Calculated properties

With r2SCAN, we obtain for InNi6Po2 [I4mm] a ρ_calc of 10.18 g/cm3, an energy above the lowest-energy combination of other phases of 125 meV atom⁻¹, a crystal binding energy relative to isolated atoms of 3.82 eV atom⁻¹ and an electronic density of states at the Fermi level N(EF) of 0.59 per eV per atom.
Calculations on Rh3ZnTe6 [P-31m] with r2SCAN yield a ρ_calc of 8.01 g/cm3, an energy above the lowest-energy combination of other phases of 65 meV atom⁻¹, a crystal binding energy relative to isolated atoms of 3.56 eV atom⁻¹ and an electronic density of states at the Fermi level N(EF) of 0.20 per eV per atom.
With r2SCAN, we obtain for PdBi [P63/mmc] a volume of 22.6 Å^3/atom. Measurements on it find a volume of 22.04 Å³/atom (diffraction).
With r2SCAN, we obtain for PrZn3P3 [P63/mmc] a flatness of the equilibrium crystal habit of 1.
Calculations on ZnCuNi [C2/m] with r2SCAN yield a volume of 11.6 Å^3/atom.
With r2SCAN+rVV10, we obtain for HfAsTe [Immm] a ρ_calc of 9.51 g/cm3, an energy above the lowest-energy combination of other phases of 1 meV atom⁻¹, a crystal binding energy relative to isolated atoms of 5.02 eV atom⁻¹ and an electronic density of states at the Fermi level N(EF) of 0.12 per eV per atom.
Calculations on InPd2Tm(111) [Fm-3m] with r2SCAN yield a surface formation energy of 1.43 J m-2.
Calculations on magnesium-doped CuGaO2 with a dopant concentration of 10^16 cm⁻³, grown at 800 °C with anion and copper shares of 0.25 and 0.5 respectively with r2SCAN yield a log10 of the free hole concentration p in cm⁻³ of 18.70 and a common logarithm of the compensating charge per cubic centimetre of 12.77.
Calculations on PbCa2(100) [Pnma] with rev-vdW-DF2 yield a surface formation energy of 0.70 J m-2.
With r2SCAN, we obtain for Sr3SiO5 [P4/ncc] a magnetization M of 0.00 μB per atom.
With r2SCAN, we obtain for PdY2Ca [Cmcm] a heat of formation of -0.40 eV atom⁻¹.
With PBEsol, we obtain for HfO2: polar orthorhombic HfO2 with 2 H added, in charge state +2, structure 2ea8aa an E − E_initial of -0.69 eV.
Calculations on NaCl-type ZrS(100) with r2SCAN+rVV10 yield a work function φ of 3.27 eV.
With r2SCAN+rVV10, we obtain for RhLaSi2 [Cmcm] a heat of formation of -1.00 eV atom⁻¹.
With r2SCAN, with faces that a learned potential relaxed and DFT didn't, we obtain for NbCuS2 [P63mc] (face: (0 0 1)) a 5 nm particle formation energy from slabs optimized with a machine learning potential rather than DFT of -0.789 eV atom⁻¹.
With r2SCAN, we obtain for NiScAs [Pnma] a magnetization M of 0.00 μB per atom.